{"formula": "stannite Ag2ZnGeS4", "xc": "r2SCAN meta-GGA", "cell volume per atom [Å^3/atom]": 21.4}
{"formula": "α-Bi2Se3", "xc": "optB86b-vdW", "cell volume per atom [Å^3/atom]": 29.0, "measured": "volume = 28.38 Å³/atom (diffraction)"}
{"formula": "SiO", "sg": "P4/nmm", "xc": "r²SCAN+rVV10", "cell volume per atom [Å^3/atom]": 10.7}
{"formula": "Ca4InN", "sg": "Cmcm", "xc": "r²SCAN+rVV10", "cell volume per atom [Å^3/atom]": 26.3}
{"formula": "La2ZrS5", "sg": "Pnma", "xc": "r2SCAN meta-GGA", "cell volume per atom [Å^3/atom]": 22.2, "measured": "volume = 21.71 Å³/atom (100 K, diffraction)"}
{"formula": "AgZr15O32", "sg": "P1", "xc": "r2SCAN meta-GGA", "cell volume per atom [Å^3/atom]": 11.5}
{"formula": "CaGeSe2", "sg": "P21/c", "xc": "r²SCAN+rVV10", "cell volume per atom [Å^3/atom]": 25.4}
{"formula": "YHf3O", "sg": "Pm-3m", "xc": "r2SCAN meta-GGA", "cell volume per atom [Å^3/atom]": 19.3}
{"formula": "Ge2Sb2S5", "sg": "P-3m1", "xc": "r2SCAN meta-GGA", "cell volume per atom [Å^3/atom]": 24.3}
{"formula": "Sb2Te3", "sg": "Pnma", "xc": "HSE06+D3", "cell volume per atom [Å^3/atom]": 30.5, "measured": "Sb2Te3 (R-3m): volume = 31.97 Å³/atom (302 K, diffraction)"}
{"formula": "Ba3SeO6", "sg": "C2/m", "xc": "HSE06 hybrid DFT", "cell volume per atom [Å^3/atom]": 15.7}
{"formula": "CaAl2Si2-type BaCd2As2", "sg": "P-3m1", "xc": "r²SCANh", "cell volume per atom [Å^3/atom]": 27.6}